HSEsol gives SrAgCuZn in R3m, no. 160 a theoretical band gap of 0.00 eV.
TASK predicts that LiI in P63mc, no. 186 has a theoretical band gap of 7.37 eV. In experiments on LiI (P63mc), the optical gap is 6.12 eV (film, exciton spectrum).
GW (G₀W₀@PBE) predicts that ordered Ge0.25Si0.75 in P-4m2, no. 115 (external pressure of 6 GPa) has a theoretical band gap of 0.69 eV.
HISS predicts that VMnAl2 in F-43m, no. 216 (ε_[110] = -2%, uniaxial) (remark: doubtful: the k-points may have missed a band edge, or a crossing of bands) has a theoretical band gap of 0.21 eV.
rMS-RPBEl predicts that Nb5WC3 in P3m1, no. 156 has a theoretical band gap of 0.00 eV.
DD-r²SCANH gives HfTiO6 in Pm a theoretical band gap of 4.80 eV.
DFT-HSE06 gives ordered In0.8Ga0.2As0.8Sb0.2 in I-4m2, no. 119 (ε_biax = +1.5% in the (001) plane) a theoretical band gap of 0.19 eV.
DFT-HSE06 gives In2CdF4 in I4/mmm, no. 139 a theoretical band gap of 1.16 eV.